First-principles data

| Formula | Space group | Case | Theory | Remark | Average volume per atom [A^3/atom] | experiment |
|---|---|---|---|---|---|---|
| BaLa5Se8 | I-4 | - | r²SCAN+D4 | - | 28 | - |
| CaO6Cl2 | C2/c | - | TM | - | 14 | - |
| CsAsCl6 | R-3m | - | HSE06 | - | 32 | - |
| Sr3Pd | P6322 | - | HSE06 | - | 44 | - |
| zinc germanium diarsenide | R3m | - | r2SCAN | - | 23 | ZnGeAs2 (I-42d): volume 22.40 Å³/atom (diffraction) |
| pentatungsten trisilicide | I4/mcm | - | r2SCAN | - | 14 | - |
| Ba2FeTaO6 | P4/mmm | +1.6% biaxial strain in the (001) plane | PBEsol | not the ground state | 13 | - |
| Ta7Mo | R-3m | - | r2SCAN | - | 18 | - |
| Bi6S2Te7 | C2/m | - | r2SCAN | - | 35 | - |
| HgZn4S2Se3 | R3m | (10-10)-plane biaxial strain: -2.4% | Stillinger-Weber (force field) | - | 22 | - |
| TaCu2 | Fd-3m | - | r2SCAN | - | 14 | - |
| Co2S | Cmcm | under 4 GPa pressure | rev-vdW-DF2 | - | 13 | - |
| Mo2RuCo3 | R-3m | - | PBEsol | - | 12 | - |
| C26H16O2 | P21/c | at 1.5 GPa | r²SCAN+D4 | - | 9 | C26H16O2 (P21/c) at ambient pressure: volume 10.26 Å³/atom (296 K, diffraction) |
| Hf2Sn2C3O | R-3m | under 15 GPa pressure | r2SCAN | - | 12 | - |
| Hf3Co2Zr2Si5 | Pmm2 | - | r2SCAN | - | 19 | - |
| TaTi2 | Cmmm | - | PBEsol | - | 17 | - |
| Co3Si | Cmcm | - | PBEsol | - | 10 | - |
| YRu3AlAs | P-6m2 | - | PET-OMat-S (machine-learned potential) | - | 17 | - |
| lanthanum strontium aluminate | I4mm | - | PBEsol | - | 12 | - |
| In2WBr6 | Fm-3m | - | PBEsol | - | 28 | - |
| AgAlGeO4 | I-4 | (001)-plane biaxial strain: +1.2% | PBEsol | - | 14 | - |
| ZrSPo | Pnma | - | LDA | - | 26 | - |
| Zr3P | I-4 | - | PBEsol | - | 19 | - |
| C5H4N2O3S2 | P-1 | - | rVV10 | - | 11 | volume 11.38 Å³/atom (293 K, diffraction) |
| NbPd5Si | P4/mmm | - | PBEsol | - | 15 | - |
| Y3MnAl3Ga2 | P-62m | - | PBEsol | - | 19 | - |
| Mg3ZnSeTe3 | P3m1 | - | r2SCAN | - | 30 | - |
| VNb3C2N2 | P3m1 | - | r²SCAN+rVV10 | - | 11 | - |
| BaSrMgH6 | P3m1 | - | HSEsol | - | 13 | - |
| W2TiSi2C5 | P3m1 | - | PBEsol | - | 12 | - |
| SnTiPtSe6 | P-31m | - | r²SCAN+D3(BJ) | - | 23 | - |